DFT results

crystal & space group & case & lab value & theory & remark & result \\
\hline
Cu₂OSe & P4̄m2, No. 115 & +1.6% biaxial strain in the (001) plane, other dimensions held & - & PBE & - & mean NN distance 2.124 Å; minimum first-shell distance around Cu 2.023 Å; longest Cu bond length in the first coordination shell 2.023 Å \\
WMo3Te8 & Pm & +3% biaxial strain in the (001) plane & - & PBE+D3(BJ) & - & longest Mo bond length in the first coordination shell 2.977 Å; ε⊥ (normal to the (001) plane) -2.648 % \\
cubic BAs & - & - & smallest direct gap 4.12 eV (zinc blende, 300 K, spectroscopic ellipsometry) & WC & - & theoretical minimum vertical band gap 3.260 eV \\
TiSi₂O₆ & C2, No. 5 & - & - & LDA & - & theoretical minimum vertical band gap 4.206 eV \\
thortveitite-type Cd2As2O7 & C2/m & +0.75% biaxial strain in the (001) plane & unstrained Cd2As2O7 (C2/m): volume 13.55 Å³/atom (293 K, diffraction) & LDA & - & V/N 13.5 Å3/atom \\
IrPtCo₂Cu₂ & P3m1, No. 156 & +0.5% uniaxial strain along [0001] & - & SevenNet-l3i5 (machine-learned potential) & - & V/N 12.8 Å3/atom \\
L12 YPt₃ & Pm3̄m, No. 221 & - & volume 16.93 Å³/atom (diffraction) & r2SCAN+rVV10 & - & V/N 17.1 Å3/atom \\
W₃MoO₁₂ & P4, No. 75 & -1% biaxial strain in the (100) plane & - & PBEsol & without LO-TO splitting & maximum zone-center phonon frequency (no LO-TO splitting) 1056 1/cm \\
RhCuAl₄ & P4/mmm, No. 123 & - & - & TPSS & - & electronic DOS in a window of about ±0.2 eV centered on the Fermi energy 0.470 states/eV per atom \\
Pd₄SiGe₃ & Pm, No. 6 & at 10 GPa & - & r2SCAN & - & longest Ge bond length in the first coordination shell 2.815 Å; dilatation ΔV/V -5.845 % \\
Sc₂InN₃ & I4/mmm, No. 139 & -0.5% biaxial strain in the (001) plane & - & PBE & without LO-TO splitting & maximum zone-center phonon frequency (no LO-TO splitting) 556 1/cm \\
MgHgS2 & R3m & - & - & SevenNet-l3i5 (machine-learned potential) & - & lowest zone-center optical phonon frequency (negative if imaginary) 49.24 1/cm \\